Formula  Symmetry  Case  observed  Theory  Result
TiO(SO4)  Pnma  -  volume = 12.95 Å³/atom (298 K, diffraction)  DFT-HSE06  V/N 13.7 Å³ per atom
SrNiIn4  Cmcm  -  -  r2SCAN+rVV10  ρ_calc 7.27 g cm⁻³; energy above the convex hull of competing phases 11 meV per atom; cohesive energy of the solid 3.31 eV per atom; Fermi-level density of states 0.36 per eV per atom
CuGePSe  R3m  -  -  DFT-r2SCAN  V/N 20.3 Å³ per atom
Ra3Co2O7  P2/c  -  -  DFT-r2SCAN  ΔEf -1.97 eV per atom
Fe3Ir  Fm-3m  -  -  DFT-r2SCAN  largest local moment 3.08 Bohr magnetons; magnetisation μ0M 2.19 T; absolute value of the spin polarization at EF 19 %; E(lowest non-FM order) − E(FM) 178 meV per magnetic atom
Sr2MgZr3O9  P4/mmm  -  -  r2SCAN+rVV10  ΔEf -3.32 eV per atom
Ni5O8  C2/m  -  -  r2SCAN+U  theoretical electronic band gap 1.15 eV
Ag2BeSnSe4  I-42m  -  -  DFT-r2SCAN  ion-clamped dielectric constant (r²SCAN) 10.06
Sr3Au4Al4  I-43m  (111) surface  -  DFT-r2SCAN  surface energy σ 0.88 J/m2
LiNiBO3  C2/c  -  -  r2SCAN+U  ΔEf -2.11 eV per atom
NbTe4  P4/mcc  -  -  r2SCAN+rVV10  K0 42 GPa
AgCuAl2Te4  I-4  -  -  HSEsol  theoretical minimum direct band gap 2.13 eV; theoretical band gap with SOC 1.91 eV; ρ_calc 5.41 g cm⁻³; energy above the convex hull of competing phases 5 meV per atom
CsGaS3  P2_1/c  -  -  DFT-r2SCAN  ΔEf -1.00 eV per atom
Ti2Nb2C3(10-17)  R-3m  -  -  the study of adsorption in HSE06 (starting from r2SCAN's structures)  E_ads(H) from HSE06 -1.644 eV
GaSnO2  R-3m  -  -  anisotropic Eliashberg theory in r2SCAN  Tc within anisotropic Migdal-Eliashberg theory at the r2SCAN level 0.2 K
wolframite-type ScNbO4  P2/c  neutral Nb vacancy, Nb-rich  -  DFT-r2SCAN  formation energy E_f 15.09 eV